| formula | space group | system | method | result | experimental value |
|---|---|---|---|---|---|
| YSc2Pd3 | P4/mmm | at 5 GPa | rev-vdW-DF2 | N(E) within ~0.2 eV of EF 0.678 states/eV per atom | - |
| Al2Se3 | Imm2 | - | GGA-PBEsol | mean atomic volume 25 Å³ per atom | Al2Se3 (Cc): volume = 24.63 Å³/atom (diffraction) |
| NaCaAs | F-43m | at the lattice parameters of NaCaP | r2SCAN meta-GGA | electron band mass 0.61 m₀ | - |
| NiAg2Cu3Sn6 | P3m1 | - | r2SCAN meta-GGA | mean atomic volume 20 Å³ per atom | - |